Cr2AlC (chromium aluminium carbide) in R3m, #160 by r²SCAN => C11 347 GPa, C12 68.5 GPa, C13 84.8 GPa, C33 349 GPa, C44 123 GPa, C14 -9.0 GPa
Rb3PaSe8 in I-42m by r²SCAN+rVV10 => minimum Se–Se interatomic distance 2.38 angstrom, nearest-neighbour Pa–Se distance 2.82 angstrom, nearest-neighbour Rb–Se distance 3.35 angstrom
CoGaSn in I4/mmm, #139 by r²SCAN => average Bader volume of Co 13.7 Å^3, average Bader volume of Ga 13.5 Å^3, average Bader volume of Sn 20.9 Å^3
FrRbSeO3 in P-3m1, #164 by r²SCAN => r2SCAN band gap without spin-orbit coupling 4.60 eV
YScTeSe in R3m, #160 by r²SCAN => partial DOS of Y 4d states at EF per eV and Y atom 0.21, partial DOS of Sc 3d states at EF per eV and Sc atom 0.22, partial DOS of Te 5s states at EF per eV and Te atom 0.003, partial DOS of Te 5p states at EF per eV and Te atom 0.016, partial DOS of Se 4p states at EF per eV and Se atom 0.013
KCu2VSe4 in Ama2, #40 by r²SCAN => number of 3p electrons per potassium atom in filled states 6.0, occupied K 3p band centre relative to the VBM -14.28 eV, number of 3d electrons per copper atom in filled states 9.7, occupied Cu 3d band centre relative to the VBM -2.48 eV, number of 3d electrons per vanadium atom in filled states 3.9, occupied V 3d band centre relative to the VBM -2.57 eV
Co7Ge3 in C2/m, #12 by r²SCAN => mean Bader charge on cobalt atoms -0.01 e, mean Bader charge on germanium atoms 0.02 e
Sc6Fe2Sn in Immm, #71 by r²SCAN => number of 3d electrons per scandium atom in filled states 1.9, EF-referenced center of mass of the occupied Sc 3d partial DOS -1.38 eV, number of 3d electrons per iron atom in filled states 6.9, EF-referenced center of mass of the occupied Fe 3d partial DOS -2.24 eV, number of 5s electrons per tin atom in filled states 1.4, EF-referenced center of mass of the occupied Sn 5s partial DOS -7.87 eV
filled skutterudite EuRu4Sb12 by r²SCAN => ΔEf -0.36 eV/atom
CuCrHfS4 in Cm, #8 by r²SCAN => Néel point 37 K, TMF 98 K, θCW 41 K, spin-wave bandwidth 33 meV, maximum magnon velocity 4.6 km s⁻¹
PuGa3 in R-3m by r²SCAN => V/N 19.4 Å^3/atom
MnRh4Zn2Sn in P4/mmm, #123 by r²SCAN => principal EFG component Vzz at the Sn site 0.98 ×10²¹ V/m², asymmetry parameter of the electric field gradient at Sn 0.66
Hf2IrAl3 in P6_3/mmc, #194 by r²SCAN => logarithmic derivative of the magnetic moment with respect to volume 1.49, inverse volume compressibility 162 GPa
Ba4P2Se in I4_1/amd, #141 by r²SCAN+rVV10 => B/G ratio 3.08, longitudinal sound velocity 2.82 km s⁻¹, transverse wave speed cT 1.34 km s⁻¹, average sound velocity 1.51 km s⁻¹, Debye temperature θD 133 K, amorphous limit of the lattice thermal conductivity 0.27 W/mK
PrCo2Ga in P2/m, #10 by r²SCAN => principal EFG component Vzz at the Ga site 3.95 ×10²¹ V/m², asymmetry parameter of the electric field gradient at Ga 0.80, modulus of the gallium nuclear quadrupole coupling e²Qq/h 16.3 MHz, frequency of the uppermost Ga NQR line 8.99 MHz
Rb2NaVBr6 in Fm-3m, #225 by r²SCAN+U+rVV10 => frequency of the uppermost Br NQR line 75.5 MHz
Sr6CeO8 in Fm-3m, #225 by r²SCAN => principal EFG component Vzz at the Sr site 4.93 ×10²¹ V/m², asymmetry parameter of the electric field gradient at Sr 0.74, modulus of the strontium nuclear quadrupole coupling e²Qq/h 36.4 MHz, frequency of the uppermost Sr NQR line 5.79 MHz, principal EFG component Vzz at the Ce site 0.00 ×10²¹ V/m²
RbC10 in Im-3 by r²SCAN => V/N 11.8 Å^3/atom [experiment: volume 11.64 Å³/atom (diffraction)]
PbZrO3 (lead(II) zirconate) in P2_1/c, #14 by r²SCAN => calculated minimum direct band gap with spin-orbit coupling 3.28 eV
Ba2ScTeO6 in Fm-3m, #225 by r²SCAN => mean imaginary dielectric constant ε₂ due to interband transitions at wavelengths of 800 to 2500 nm 0.00
Mg2Pt2Al in C2/c, #15 by r²SCAN => nearest-neighbour Pt–Al distance 2.43 angstrom, nearest-neighbour Mg–Pt distance 2.76 angstrom
WMo2 in I4/mmm, #139 by r²SCAN => maximum ρλ over the transport axes 7.85 ×10⁻¹⁶ Ω m²
Ca2CrTa2O8 in P-1, #2 by r²SCAN+U => C11 247 GPa, C12 107 GPa, C13 70.1 GPa, C22 146 GPa, C23 60.1 GPa, C33 133 GPa
Ca2Au3Al4Si2 in Cmmm by r²SCAN => G 40.7 GPa, E 107 GPa, Poisson's ratio 0.31, volumetric mass density 6.45 g/cm³, inverse volume compressibility 91.7 GPa, universal anisotropy factor AU 0.55